DFT results

Al$_5$As$_2$Sb$_3$ (Cm, No. 8), substitutional bismuth on the antimony site (site 2 of 2), site fraction 1/9 / CAM-B3LYP / calculated width of the largest electronic gap close to E$_F$: 3.926 eV / calculated energy separation between the highest filled and lowest empty states: 3.926 eV
H$_2$InPO$_5$ (P-1, No. 2) / DFT-r2SCAN / calculated width of the largest electronic gap close to E$_F$: 4.345 eV / calculated energy separation between the highest filled and lowest empty states: 4.345 eV
BaTa2O6 (C2/m), Nb substituting for Ta, 1 in 12 / DD-RSH-CAM / calculated width of the largest electronic gap close to E$_F$: 7.172 eV / calculated energy separation between the highest filled and lowest empty states: 7.172 eV [observed: undoped BaTa2O6 (orthorhombic): band gap = 4.1 eV]
Hg2TeBr3 (P21/c), neutral Li interstitial, 24-atom cell / HSE06+D3(BJ) / calculated width of the largest electronic gap close to E$_F$: 1.168 eV / calculated energy separation between the highest filled and lowest empty states: 1.044 eV / total spin magnetic moment of the cell: 1 μB / maximum atom-resolved spin moment: 0.312 μB [observed: undoped Hg2TeBr3 (P21/c): band gap = 2.03 eV (optical absorption edge)]
Ba$_3$PtO$_4$ (I4/mmm, No. 139), substitutional iron on the platinum site, site fraction 1/4 / HSE12 (remark: doubtful) / calculated width of the largest electronic gap close to E$_F$: 2.437 eV
Sr3V2O8 (R-3m), P substituting for O (5-fold site), 1 in 32 / r²SCAN+D3(BJ)-ATM (remark: doubtful) / calculated width of the largest electronic gap close to E$_F$: 1.275 eV [observed: undoped Sr3V2O8 (R-3m): optical gap = 3.75 eV (powder, diffuse reflectance edge)]
Rb$_2$LiLuCl$_6$ (Fm-3m, No. 225), substitutional selenium on the chlorine site, 16.7% Se doping / DD-r²SCANH (remark: doubtful: the cells may be in different spin or electronic states, so their differences needn't come from the stated change) / calculated width of the largest electronic gap close to E$_F$: 4.389 eV / calculated energy separation between the highest filled and lowest empty states: 0.000 eV
scheelite ZrGeO$_4$, substitutional boron on the germanium site, site fraction 1/8 / DFT-HSE06 / calculated width of the largest electronic gap close to E$_F$: 4.232 eV / calculated energy separation between the highest filled and lowest empty states: 0.498 eV / total spin magnetic moment of the cell: 1 μB / maximum atom-resolved spin moment: 0.203 μB
Li$_2$Cu$_2$TeO$_6$ (C2/m, No. 12), neutral copper-on-lithium antisite, calculated in a cell of 33 atoms / RS-DDH (remark: doubtful) / calculated width of the largest electronic gap close to E$_F$: 1.137 eV
Ra$_2$ScSbO$_6$ (Fm-3m, No. 225), substitutional magnesium on the scandium site, site fraction 1/4 / r²SCAN+rVV10 / calculated width of the largest electronic gap close to E$_F$: 3.853 eV / calculated energy separation between the highest filled and lowest empty states: 0.000 eV
Al$_5$PAs$_2$Sb$_2$ (R3m, No. 160) / revM06 / calculated width of the largest electronic gap close to E$_F$: 2.548 eV / calculated energy separation between the highest filled and lowest empty states: 2.548 eV
Tl$_2$ZnSnSe$_4$ (I-42m, No. 121) / r²SCAN50 / calculated width of the largest electronic gap close to E$_F$: 3.083 eV / calculated energy separation between the highest filled and lowest empty states: 3.083 eV
RbK2BiI6 (R3), Cs substituting for K (site 1 of 2), 1 in 8 / DD-RSH-CAM / calculated width of the largest electronic gap close to E$_F$: 4.867 eV / calculated energy separation between the highest filled and lowest empty states: 4.867 eV
CsRbAgSb (P21/m), Ra substituting for Rb, 1 in 8 / DFT-PBEsol / calculated width of the largest electronic gap close to E$_F$: 1.008 eV / calculated energy separation between the highest filled and lowest empty states: 0.000 eV
HgZn$_4$S$_5$ (I-4, No. 82) / DFT-HSE06 / calculated width of the largest electronic gap close to E$_F$: 2.576 eV / calculated energy separation between the highest filled and lowest empty states: 2.576 eV
CuC$_4$N$_2$H$_4$Cl$_2$, two-dimensional (2D) nanosheet / r²SCAN+D3(BJ)-ATM / calculated width of the largest electronic gap close to E$_F$: 1.253 eV / calculated energy separation between the highest filled and lowest empty states: 1.253 eV
Rb2ZnAsH (P21/m) / evGW@r²SCAN / calculated width of the largest electronic gap close to E$_F$: 3.095 eV / calculated energy separation between the highest filled and lowest empty states: 3.095 eV
CsCaBr3 (Cmcm), Tl substituting for Cs, 1 in 6 / rev-vdW-DF2 / calculated width of the largest electronic gap close to E$_F$: 4.153 eV / calculated energy separation between the highest filled and lowest empty states: 4.153 eV
Al$_2$S$_3$ (R-3, No. 148), neutral aluminum monovacancy (site 2 of 3), calculated in a cell of 70 atoms / DFT-HSE06 / calculated width of the largest electronic gap close to E$_F$: 3.026 eV / calculated energy separation between the highest filled and lowest empty states: 0.000 eV [observed: undoped Al2S3 (α, P61): band gap = 4.1 eV (300 K)]
NaCd2GaO4 (I-42m), neutral O vacancy, 40-atom cell / DFT-HSE06 / calculated width of the largest electronic gap close to E$_F$: 2.248 eV / calculated energy separation between the highest filled and lowest empty states: 2.248 eV
SrH2PbO2Br2 (Cm), N substituting for O (2-fold site), 1 in 16 / DFT-r2SCAN (remark: doubtful) / calculated width of the largest electronic gap close to E$_F$: 2.165 eV
Sn$_3$O$_4$ (P2$_1$/c, No. 14), substitutional tungsten on the tin site (6-fold site), site fraction 1/12 / HSE12s (remark: doubtful: the moment doesn't fit the electron count, so bands are partly filled on this k-mesh) / calculated width of the largest electronic gap close to E$_F$: 1.009 eV / calculated energy separation between the highest filled and lowest empty states: 0.000 eV / total spin magnetic moment of the cell: 1.5 μB / maximum atom-resolved spin moment: 0.728 μB [observed: Sn3O4 (P21/c): band gap = 2.61 eV (nanostructure, diffuse reflectance)]
SrZnC2N4 (P21/m) / LC-ωPBE / calculated width of the largest electronic gap close to E$_F$: 9.722 eV / calculated energy separation between the highest filled and lowest empty states: 9.722 eV
high-temperature hexagonal BaAl$_2$O$_4$, substitutional bromine on the oxygen site (5-fold site), 4.17% Br doping / DFT-HSE06 / calculated width of the largest electronic gap close to E$_F$: 3.311 eV / calculated energy separation between the highest filled and lowest empty states: 1.569 eV / total spin magnetic moment of the cell: 1 μB / maximum atom-resolved spin moment: 0.030 μB [observed: BaAl2O4 (P63): optical gap = 6.5 eV (roughly, at 10 K, by ultraviolet excitation spectroscopy, on a powder)]